ZrRuH3 in Pm-3m, No. 221 | r²SCAN | V/N: 8.8 Å³ per atom
Mg2Rh4PdB2As in P4/mbm, No. 127 | r²SCAN | V/N: 13.0 Å³ per atom
LaOsH6 in R-3m, No. 166 | r²SCAN | V/N: 9.8 Å³ per atom
cadmium(II) iodide (CdI2) in R-3m, No. 166 | r²SCAN+rVV10 | V/N: 35.9 Å³ per atom; vs observed: volume = 35.47 Å³/atom (diffraction)